Benchmark for KLiCrO4 (Pna21)

Volume
- calculated, r²SCAN: 14.79 Å³/atom
- measured: 15.01 Å³/atom (diffraction)